Calculated properties

r²SCAN predicts that Ag3 Cs1 Se2 (space group C2/m, no. 12) has a V/N of 26.5 Å3/atom. Experimentally, it has a volume of 26.02 Å³/atom (diffraction).
r²SCAN gives Al3 Ge2 Sc3 Zn1 (space group P-62m, no. 189) a V/N of 17.6 Å3/atom.
WC gives Au1 Ba2 N1 (space group R-3m, no. 166) (remark: doubtful: it includes the strain energy of another functional's geometry) an E_form of -0.69 eV per atom.
HSE gives a (001) film of ZrTaSi (about 7 Å thick (on the ordered crystal's own axes), with Nb for the outermost Zr) (remark: doubtful) a vacuum work function of 3.79 eV.